Benchmark for Fe3Al2Si3 (P-1)

Young's modulus
- calculated, r2SCAN: 321 GPa
- calculated, r2SCAN+rVV10: 326 GPa
- calculated, PBEsol: 307 GPa
- expt.: 249 GPa (polycrystal, 98% dense, ultrasonic sound velocities)

Band gap
- calculated, r2SCAN: 0.41 eV
- calculated, PBE0: 1.69 eV
- calculated, LDA: 0.20 eV
- calculated, PBEsol: 0.23 eV
- calculated, MS2: 0.59 eV
- calculated, HSE06: 1.00 eV
- calculated, PBE: 0.23 eV
- calculated, r2SCAN+rVV10: 0.41 eV
- calculated, r2SCANh: 0.97 eV
- expt.: 0.18 eV (polycrystal, Arrhenius plot of resistivity)

Debye temperature
- calculated, r2SCAN: 719 K
- expt.: 640 K (polycrystal, 98% dense, from elastic constants, from ultrasonic sound velocities)

Longitudinal speed of sound
- calculated, r2SCAN: 8.28 km/s
- expt.: 7.61 km/s (polycrystal, 98% dense, ultrasonic sing-around)

Bulk modulus
- calculated, r2SCAN+rVV10: 190 GPa
- calculated, the RPA on the bulk modulus (on r2SCAN's orbitals): 165.6 GPa
- calculated, r2SCAN: 187 GPa
- calculated, PBEsol: 186 GPa
- expt.: 152 GPa (polycrystal, 98% dense, ultrasonic sound velocities)

Volume
- calculated, r2SCAN: 11.96 Å³/atom
- calculated, PBE: 12.28 Å³/atom
- calculated, r2SCANh: 11.78 Å³/atom
- calculated, PBEsol: 11.94 Å³/atom
- calculated, r2SCAN+rVV10: 11.9 Å³/atom
- calculated, CHGNet 0.3.0 (machine-learned potential): 12.33 Å³/atom
- calculated, HSE06: 11.76 Å³/atom
- calculated, the RPA on the volume (on r2SCAN's orbitals): 12.39 Å³/atom
- calculated, SevenNet-0 (machine-learned potential): 12.21 Å³/atom
- expt.: 12.54 Å³/atom (293 K, diffraction)